Benchmark for Ti3Al (P63/mmc)

Poisson's ratio: calculated: GGA-PBEsol 0.288; r²SCAN 0.27 | experiment: 0.31 (polycrystal, 298 K)
C44: calculated: PET-OMAD-S (machine-learned potential) 10.1 GPa; r²SCAN 66.09 GPa; GGA-PBEsol 58.99 GPa | experiment: 64.1 GPa (single crystal, rectangular parallelepiped resonance); 62.4 GPa